Computed values

Compound, Symmetry, Functional, Result, expt.
AgInS2, Pna21, HSE06 hybrid DFT, calculated lowest direct bandgap 1.66 eV; density 4.79 g/cm³; formation energy ΔEcp relative to the most competing phases -63 meV per atom, "band gap 1.98 eV (300 K, polarized electroreflectance); AgInS2 (chalcopyrite, I-42d): density 4.97 g/cm³"
ScInSe3 (scandium indium selenide), No. 107, r2SCAN+rVV10, calculated lowest direct bandgap 0.52 eV, -
BaHfWO6 (barium hafnium tungsten oxide), No. 2, r2SCAN meta-GGA, calculated lowest direct bandgap 4.03 eV, -
TlAuSe (thallium gold selenide), No. 63, r2SCAN meta-GGA, calculated lowest direct bandgap 0.80 eV, -
tetragonal BaC2, I4/mmm, HSE06 hybrid DFT, calculated lowest direct bandgap 3.47 eV, -
Sr5GeAs2, No. 62, HSE06 hybrid DFT, calculated lowest direct bandgap 0.63 eV; density 3.98 g/cm³, -
CuFeRh2O5 (copper iron rhodium oxide), No. 187, r2SCANh, calculated lowest direct bandgap 1.20 eV; density 6.69 g/cm³; formation energy ΔEcp relative to the most competing phases 27 meV per atom, -
Bi2Ti2O7, Fd-3m, HSE06 hybrid DFT, calculated lowest direct bandgap 3.92 eV; calculated fundamental gap including spin–orbit effects 3.39 eV; density 7.63 g/cm³; formation energy ΔEcp relative to the most competing phases 60 meV per atom, band gap 3.0 eV
LaAuRuO4 (lanthanum gold ruthenium oxide), No. 26, r2SCAN+U, calculated lowest direct bandgap 0.93 eV, -
Ba2LaTaO6 (barium lanthanum tantalum oxide), No. 225, HSE06 hybrid DFT, calculated lowest direct bandgap 4.97 eV, -
YMoO3 (yttrium molybdenum oxide), No. 62, r2SCAN+U, calculated lowest direct bandgap 3.16 eV, -
Cr4Ti5Si3O20, No. 1, r2SCAN+U, calculated lowest direct bandgap 1.33 eV, -